Computed values

We ran DFT-r2SCAN on Y8Co4PdSi4H3I7 (space group Cm) (remark: the magnetic order is undecided) and found that its largest atomic moment is 1.37 μB, its magnetisation is 0.03 T, its size of the spin polarisation at Fermi level is 70 % and its lead of parallel spins over the best other order is -13.1 meV per magnetic atom. We ran DFT-r2SCAN on the (001) CdPt2Ti surface (space group P4/mmm) (remark: on (001), next to Pt) and found that its barrier to splitting gaseous H2 in r2SCAN is 0.35 eV, its energy of H2's fragments side by side in r2SCAN is 0.17 eV and its transition-state energy for splitting H2 in r2SCAN is 0.35 eV. When Sn3Ag4Ca2GeCl16 (space group P1) is calculated with DFT-HSE06, the calculated least direct gap is 3.30 eV. When Nb8Si11As5 (space group Amm2) is calculated with DFT-r2SCAN, the calculated band gap is 0.00 eV. When Bi2Au5Sb4 (space group P-3m1) is calculated with r²SCAN+D4, the shear modulus is 17 GPa and the Young's modulus is 48 GPa. We ran DFT-HSE06 on beta-TaLi3O4 (space group C2/c) and found that its calculated band gap is 6.24 eV. When it is measured, the smallest direct gap is 4.85 eV (diffuse reflectance). When AcKN2H2 (space group Cm) is calculated with DFT-r2SCAN, the density is 5.15 g/cm³, the energy above competing phases is -25 meV/atom and the cohesive energy is 3.84 eV/atom. We ran r²SCAN+rVV10 on the (211) TiPdBa2O6 surface (space group Fm-3m) and found that its ionization energy is 5.46 eV. When W3Zn3O8 (space group P63mc) is calculated with DFT-r2SCAN, the magnetic moment is 0.00 μB per atom. We ran DFT-r2SCAN on a neutral gallium vacancy in pyroxene-type GaBiO3 and found that its change of the net moment by a vacancy is 1 μB. We ran r²SCAN+rVV10 on P2O3 (space group P21) and found that its calculated band gap is 1.33 eV. When the (101) Zr2ScN3 surface (space group Pnma) is calculated with DFT-r2SCAN, the surface energy is 1.87 J/m². We ran DFT-r2SCAN on Ni7BeSe15S (space group Cm) and found that its formation energy is -0.32 eV per atom. When YPdTe2 (space group P-3m1) is calculated with r²SCAN+rVV10, the exfoliation energy is 19.1 meV/Å². We ran DFT-r2SCAN on Zn9GeF20 (space group C2/m) and found that its hole self-trapping energy is 1.67 eV and its depth of the self-trapped hole's level is 3.20 eV. When AlMg2GeAs3Te (space group P21) is calculated with DFT-HSE06, the calculated least direct gap is 1.13 eV, the density is 3.96 g/cm³ and the energy above competing phases is 79 meV/atom. We ran DFT-r2SCAN on Zr20InZn18N40 (space group P1) and found that its bulk modulus is 183 GPa. We ran the study of adsorption in HSE06 (starting from r²SCAN's structures) on the (101) CuNi5Ge2 surface (space group I4/mmm) (remark: on one of two sides that nearly tie) and found that its adsorption energy of H by HSE06 is -0.95 eV, its adsorption energy of CH3 by HSE06 is 0.34 eV and its adsorption energy of H less that of CH3 by HSE06 is -1.29 eV. We ran r²SCAN+rVV10 on CaY3Sb4S12 (space group Pm) and found that its magnetic moment is 0.00 μB per atom. When Cu3Au-type Pt3Hf is calculated with DFT-r2SCAN, the density is 19.78 g/cm³, the energy above competing phases is -144 meV/atom, the cohesive energy is 7.01 eV/atom and the states at Fermi level is 0.05 per eV per atom. We ran HSE06+D3 on Ca4Cd5O9HF (space group P-3m1) and found that its magnetic moment is 0.00 μB per atom. When CoPt3 (space group R-3m) is calculated with DFT-r2SCAN, the calculated band gap is 0.00 eV. We ran DFT-r2SCAN on Pt15Mo4Ti13N6 (space group Pm-3m) and found that its formation energy is -1.00 eV per atom. When TcWK4Sb2F24 (space group Pmmm) is calculated with DFT-r2SCAN, the formation energy is -2.81 eV per atom. When Sr5Pt2CuAgSb4Cl2 (space group R3m) is calculated with r²SCAN+rVV10, the density is 6.37 g/cm³, the energy above competing phases is 32 meV/atom, the cohesive energy is 4.19 eV/atom and the states at Fermi level is 0.36 per eV per atom. We ran r²SCAN+rVV10 on Ca4GeI4 (space group C2/m) and found that its bulk modulus is 23 GPa. When Pt3Sc (space group P63/mmc) is calculated with DFT-r2SCAN, the bulk modulus is 212 GPa. When the (12-30) Pt4Re3 surface (space group P63/m) is calculated with DFT-r2SCAN, the work function is 4.81 eV. When Sr7LuMn8Se8O48 (space group P1) is calculated with r²SCAN+U, the volume is 12.4 Å³ per atom. We ran DFT-r2SCAN on GaInN2 (space group P-4m2) (temperature: 300, carriers: electrons, doping: 19) and found that its mobility of electrons at 300 K by AMSET along the second-best axis is 3805 cm²/(V s), its share of polar phonons in the pure crystal's scattering of electrons at 300 K is 83 %, its rate at which polar phonons scatter electrons in the pure crystal at 300 K is 4.3 per ps, its mobility with 10¹⁹ electrons per cm³ at 300 K by AMSET is 677 cm²/(V s), its conductivity with 10¹⁹ electrons per cm³ at 300 K by AMSET is 1085 S/cm and its peak power factor with electrons at 300 K by AMSET along the best axis is 6.6 μW/(cm K²). When AlNaS2 (space group I-42d) is calculated with DFT-r2SCAN, the density is 2.10 g/cm³, the energy above competing phases is -56 meV/atom and the cohesive energy is 4.07 eV/atom. When TaZr3N4 (space group Pm-3m) is calculated with DFT-r2SCAN, the density is 9.09 g/cm³, the energy above competing phases is 121 meV/atom, the cohesive energy is 7.21 eV/atom and the states at Fermi level is 0.36 per eV per atom.